First-principles data

GFN1-xTB (tight binding) run on zinc-blende GaP finished: Hill-averaged shear modulus GH = 39.45 GPa, Young's modulus E in the Hill approximation = 99.34 GPa, elastic stiffness constant C11 = 105.6 GPa, elastic stiffness constant C12 = 50.26 GPa, elastic stiffness constant C44 = 50.07 GPa, Poisson's ratio (Hill) = 0.259 [experiment: shear modulus = 56.5 GPa, Young's modulus = 140 GPa, C11 = 140.5 GPa (zinc blende, 300 K), C12 = 62.03 GPa (zinc blende, 300 K), C44 = 70.47 GPa (zincblende, single crystal, 300 K, n-type, 1-8e16 cm-3), Poisson's ratio = 0.31 (single crystal)]
MACE-MPA-0 (machine-learned potential) run on tetragonal CsPbClI2 in P4/mmm, no. 123 finished: Hill-averaged shear modulus GH = 7.02 GPa, Young's modulus E in the Hill approximation = 18.56 GPa, elastic stiffness constant C11 = 37.98 GPa, elastic stiffness constant C12 = 4.28 GPa, elastic stiffness constant C13 = 7.19 GPa, elastic stiffness constant C33 = 42.88 GPa
SevenNet-l3i5 (machine-learned potential) run on HfCrN2 in P4/mmm finished: Hill-averaged shear modulus GH = 74.00 GPa, Young's modulus E in the Hill approximation = 201.4 GPa, elastic stiffness constant C11 = 331.1 GPa, elastic stiffness constant C12 = 193.6 GPa, elastic stiffness constant C13 = 170.1 GPa, elastic stiffness constant C33 = 446.5 GPa
CHGNet 0.3.0 (machine-learned potential) run on cubic IrSn2 in Fm-3m, no. 225 finished: Hill-averaged shear modulus GH = 4.84 GPa, Young's modulus E in the Hill approximation = 14.31 GPa, elastic stiffness constant C11 = 128.1 GPa, elastic stiffness constant C12 = 102.3 GPa, elastic stiffness constant C44 = 2.15 GPa, Poisson's ratio (Hill) = 0.478
SevenNet-l3i5 (machine-learned potential) run on wurtzite CdSe finished: Hill-averaged shear modulus GH = 13.20 GPa, Young's modulus E in the Hill approximation = 36.06 GPa, elastic stiffness constant C11 = 62.80 GPa, elastic stiffness constant C12 = 38.52 GPa, elastic stiffness constant C13 = 31.81 GPa, elastic stiffness constant C33 = 72.72 GPa [experiment: shear modulus = 15 GPa (polycrystal, 298 K), Young's modulus = 42 GPa, C11 = 74 GPa (hexagonal, class 6mm), C12 = 46.1 GPa, C13 = 39.3 GPa (at room temperature, on a single crystal), C33 = 84.51 GPa (single crystal, 298 K)]
PBE run on zinc-blende BP in F-43m, no. 216 finished: Hill-averaged shear modulus GH = 162.5 GPa, Young's modulus E in the Hill approximation = 365.0 GPa, elastic stiffness constant C11 = 339.1 GPa, elastic stiffness constant C12 = 72.37 GPa, elastic stiffness constant C44 = 185.5 GPa [experiment: shear modulus = 136 GPa, Young's modulus = 362 GPa (polycrystal, nanoindentation), C11 = 315 GPa (zincblende), C12 = 100 GPa (zincblende, 298 K, Brillouin scattering), C44 = 160 GPa (293 K)]
PET-OMat-S (machine-learned potential) run on hexagonal TaTi4N5 in P-6m2, no. 187 finished: Hill-averaged shear modulus GH = 176.2 GPa, Young's modulus E in the Hill approximation = 433.8 GPa, elastic stiffness constant C11 = 518.8 GPa, elastic stiffness constant C12 = 124.8 GPa, elastic stiffness constant C13 = 111.0 GPa, elastic stiffness constant C33 = 700.8 GPa
GFN1-xTB (tight binding) run on orthorhombic GaAl4P5 in Imm2, no. 44 finished: Hill-averaged shear modulus GH = 37.68 GPa, Young's modulus E in the Hill approximation = 95.23 GPa
MEAM (force field) run on L10 FeNi finished: Hill-averaged shear modulus GH = 70.91 GPa, Young's modulus E in the Hill approximation = 188.0 GPa, elastic stiffness constant C11 = 333.0 GPa, elastic stiffness constant C12 = 90.92 GPa, elastic stiffness constant C13 = 111.0 GPa, elastic stiffness constant C33 = 325.6 GPa
PET-OMAD-S (machine-learned potential) run on monoclinic MgNa2SnSe4 in C2/m, no. 12 finished: Hill-averaged shear modulus GH = 23.35 GPa, Young's modulus E in the Hill approximation = 58.19 GPa, Poisson's ratio (Hill) = 0.246, longitudinal sound velocity vl (polycrystalline) = 3.913 km/s, isotropic aggregate VS = 2.272 km/s, θD from the mean sound velocity = 263.3 K
PET-OMat-S (machine-learned potential) run on CuAu-type InGaP2 finished: Hill-averaged shear modulus GH = 37.22 GPa, Young's modulus E in the Hill approximation = 94.21 GPa, elastic stiffness constant C11 = 123.1 GPa, elastic stiffness constant C12 = 27.20 GPa, elastic stiffness constant C13 = 49.80 GPa, elastic stiffness constant C33 = 103.5 GPa
CHGNet 0.3.0 (machine-learned potential) run on B1 ZrN finished: Hill-averaged shear modulus GH = 48.02 GPa, Young's modulus E in the Hill approximation = 134.3 GPa, elastic stiffness constant C11 = 289.9 GPa, elastic stiffness constant C12 = 185.0 GPa, elastic stiffness constant C44 = 45.30 GPa, Poisson's ratio (Hill) = 0.398 [experiment: shear modulus = 160 GPa, Young's modulus = 510 GPa (fcc), C11 = 471 GPa (295 K, neutron scattering), C12 = 88 GPa (rock salt), C44 = 138 GPa (295 K, neutron scattering), Poisson's ratio = 0.25]